Computed values

Task: estimate the DFT-LDA result for a (11-20)-oriented surface of SrMg2As2 (space group P-3m1) (13.2 Å film).
Answer: ionization potential 4.5 eV

Q: What does HSE06 hybrid DFT give for a (10-11) slab of Rb2HfCl6 (about 12 Å thick ({111} on the underlying cubic axes), with Cs for the outermost Rb)?
A: The ionization potential is 7.6 eV.

Task: estimate the HSE06 hybrid DFT result for a (0 0 1)-oriented surface of CsZnBr3 (space group C2/m) (11.6 Å film).
Answer: ionization potential 7.2 eV

Task: estimate the DFT-LDA result for the (001) surface of RbSnCl2I (space group P21/m) (8.2 Å film) (remark: doubtful: the cell's symmetry or starting geometry may have kept it from a lower structure).
Answer: ionization potential 5.4 eV

Task: estimate the GGA-PBEsol result for a (11-20)-oriented surface of LuCuO2 (space group R-3m) (6.8 Å film).
Answer: ionization potential 4.1 eV

Task: estimate the GGA-PBEsol result for the (001) surface of Cs2MoO2S2 (space group C2/c) (8.7 Å film).
Answer: ionization potential 5.6 eV

Task: estimate the PBEsol+D3 result for a (0 1 0)-oriented surface of CdHg2Te3 (space group Cc) (6.9 Å film).
Answer: ionization potential 5.0 eV

Q: What does r2SCAN+D3(BJ) give for a two-dimensional crystal of TiGeTe4 (space group Cmc2_1) (1 layer)?
A: The ionization potential is 4.8 eV.

Q: What does HSE06 hybrid DFT give for the (10-10) surface of LiTl2TiCl6 (space group R-3) (8.0 Å film)?
A: The ionization potential is 5.8 eV.

Task: estimate the HSE06 hybrid DFT result for the (100) surface of FeSO4 (space group Pmn21) (11.9 Å film) (remark: not the ground state).
Answer: ionization potential 7.1 eV

Task: estimate the HSE06 hybrid DFT result for a (3 1 1)-oriented surface of α-CaF2 (6.5 Å film).
Answer: ionization potential 9.6 eV
When CaF2 (Fm-3m) is measured, the ionisation energy is 11.96 eV (printed as work function, counted from valence band top).

Q: What does GGA-PBEsol give for a (11-20)-oriented surface of Mg2Pb3S3Se2 (space group R3m) (6.0 Å film)?
A: The ionization potential is 4.6 eV.

Q: What does HISS give for a (1 1 0)-oriented surface of K3NbSe2Te2 (space group Fmm2) (8.1 Å film)?
A: The ionization potential is 5.9 eV.

Q: What does vdW-DF-C09 give for a (1 1 0)-oriented surface of TiO2-II (3.5 Å film)?
A: The ionization potential is 7.5 eV.
Measurements on TiO2 (P42/mnm) find an ionisation energy of 8 eV ((110) face).

Q: What does HISS give for v_{Hg}^{0} in a sheet of HgI2 (24-atom cell) (remark: doubtful)?
A: The ionization potential is 7.2 eV.

Task: estimate the GGA-PBEsol result for a (0 1 0)-oriented surface of FrZnI3 (space group Cmc2_1) (7.4 Å film).
Answer: ionization potential 5.8 eV